{"formula": "rhombohedral SnSi6C7", "sg": "R3m", "case": "+1% (0001) biaxial strain", "xc": "r2SCAN meta-GGA", "hole mass (harmonic mean over directions) [m_e]": 0.611, "energy relative to the unstrained cell [meV/atom]": 3.641, "mean in-plane stress, positive in tension [GPa]": 5.269}
{"formula": "Ba2TiSnO6", "sg": "Pmm2", "case": "-0.5% biaxial strain in the (010) plane", "xc": "DFT (PBEsol)", "energy relative to the unstrained cell [meV/atom]": 0.699, "mean in-plane stress, positive in tension [GPa]": -1.403}
{"formula": "tetragonal CuSiP2", "sg": "I-42d", "xc": "DFT-LDA", "density of states within about 0.2 eV of the Fermi level [states/eV per atom]": 0.551}
{"formula": "orthorhombic Zn3PSb", "sg": "Pmm2", "case": "+2.4% (001) biaxial strain", "xc": "DFT (PBEsol)", "density of states within about 0.2 eV of the Fermi level [states/eV per atom]": 0.187, "mean in-plane stress, positive in tension [GPa]": 2.053}
{"formula": "zinc-blende InP", "sg": "F-43m", "experiment": "volume 25.41 Å³/atom (diffraction)", "xc": "rSCAN", "volume [Å³ per atom]": 25.6}
{"formula": "hexagonal SrIn2As2", "sg": "P6_3/mmc", "case": "-3.6% [11-20] uniaxial strain, lateral dimensions fixed", "xc": "MACE-MPA-0 (machine-learned potential)", "energy relative to the unstrained cell [meV/atom]": 9.715, "uniaxial stress, positive in tension [GPa]": -3.036}
{"formula": "ScAlN2", "sg": "P4/mmm", "xc": "DFT-LDA", "formation energy [eV per atom]": -2.07}
{"formula": "rhombohedral Li2SnWS6", "sg": "R3", "xc": "PET-OMat-S (machine-learned potential)", "volume [Å³ per atom]": 22.2}
{"formula": "cubic CeLaOs4", "sg": "F-43m", "xc": "PET-OMat-S (machine-learned potential)", "volume [Å³ per atom]": 19.0}
{"formula": "Hf2Zr3VN6", "sg": "P3m1", "xc": "DFT-LDA", "density of states within about 0.4 eV of the Fermi level [states/eV per atom]": 0.391}
{"formula": "tetragonal Cd4SeSTe2", "sg": "P4/mmm", "xc": "DFT (PBEsol)", "volume [Å³ per atom]": 24.3}
{"formula": "CdScAlO4", "sg": "R3m", "xc": "DFT (PBEsol)", "lattice constant a [Å]": 3.285, "lattice constant c [Å]": 27.60, "density [g/cm³]": 4.796, "mean distance to the nearest neighbour [Å]": 2.031}
{"formula": "tetragonal TiMoIr3Co3", "sg": "P-4m2", "xc": "DFT-LDA", "density of states within about 0.2 eV of the Fermi level [states/eV per atom]": 0.719}
{"formula": "W2Re2Se7Te", "sg": "Pm", "xc": "PBE+D3(BJ)", "formation energy [eV per atom]": -0.33}
{"formula": "Pt3PdGeSi3", "sg": "Pm", "case": "+1% biaxial strain in the (010) plane", "xc": "SCAN", "volume [Å³ per atom]": 15.1}
{"formula": "perovskite magnesium metagermanate", "case": "uniaxial strain ε = +3% along [001]", "xc": "PBE+D3", "mean electron effective mass [electron masses]": 0.34}
{"formula": "cubic perovskite barium metatitanate", "case": "uniaxial strain ε = -3.6% along [110]", "experiment": "unstrained BaTiO3 (Pm-3m): volume 12.86 Å³/atom (diffraction)", "xc": "DFT (PBEsol)", "volume [Å³ per atom]": 12.3}
{"formula": "In8N5P3", "sg": "P3m1", "xc": "r2SCAN meta-GGA", "volume [Å³ per atom]": 19.0}
{"formula": "AlFeP2S6", "case": "freestanding sheet, uniaxial ε = +2.4% along the shortest lattice translation", "xc": "DFT (PBEsol)", "electron affinity [eV]": 4.41}
{"formula": "rhombohedral Mn3Fe2O5", "sg": "R-3m", "xc": "DFT (PBE)", "formation energy [eV per atom]": -1.08}
{"formula": "B1-molybdenum mononitride", "sg": "Fm-3m", "experiment": "MoN (P63mc): volume 10.01 Å³/atom (diffraction)", "xc": "PET-OMat-S (machine-learned potential)", "volume [Å³ per atom]": 10.2}
{"formula": "Cr4S3OBr4", "case": "sheet, +1% biaxial strain in its plane", "xc": "HSE03", "net magnetic moment [μB per atom]": 1.00}
{"formula": "rhombohedral Pb2ZrNbO6", "sg": "R3m", "xc": "DFT (PBEsol)", "density of states within about 0.2 eV of the Fermi level [states/eV per atom]": 0.374}
{"formula": "rhombohedral perovskite lanthanum aluminium oxide", "case": "+3% (11-20) biaxial strain", "xc": "DFT (PBEsol)", "strain normal to the (11-20) plane [%]": -1.875}
{"formula": "PtCoNi2Si4", "sg": "Pm", "xc": "PET-OMAD-S (machine-learned potential)", "volume [Å³ per atom]": 12.5}
{"formula": "fcc copper", "experiment": "bulk modulus 140 GPa (293 K, soft)", "xc": "GFN1-xTB (tight binding)", "bulk modulus [GPa]": 72}
{"formula": "thortveitite-type indium pyrosilicate", "case": "+2.25% (100) biaxial strain", "xc": "PBE+D3(BJ)", "theoretical band gap [eV]": 2.37}
{"formula": "Y2InGaO6", "sg": "P-6m2", "case": "at 6 GPa", "xc": "GW (G0W0@PBEsol)", "theoretical smallest direct gap [eV]": 4.181}
{"formula": "calcite-type nitrate of soda", "case": "uniaxial strain ε = -1% along [11-20]", "experiment": "unstrained NaNO3 (R-3c): volume 12.28 Å³/atom (diffraction)", "xc": "PET-MAD-S 1.6 (machine-learned potential)", "volume [Å³ per atom]": 12.1}
{"formula": "PbBi2Se4", "case": "freestanding sheet, +3% in-plane uniaxial strain perpendicular to the shortest lattice vector, other dimensions fixed", "xc": "r2SCAN meta-GGA", "electron affinity [eV]": 5.19}
{"formula": "CuCoW2O8", "sg": "C2/c", "xc": "PBE+U", "volume [Å³ per atom]": 11.4}
{"formula": "trigonal CdZn5S6", "sg": "P3m1", "case": "+2% (0001) biaxial strain", "xc": "PET-OMat-S (machine-learned potential)", "energy relative to the unstrained cell [meV/atom]": 6.591, "mean in-plane stress, positive in tension [GPa]": 2.425}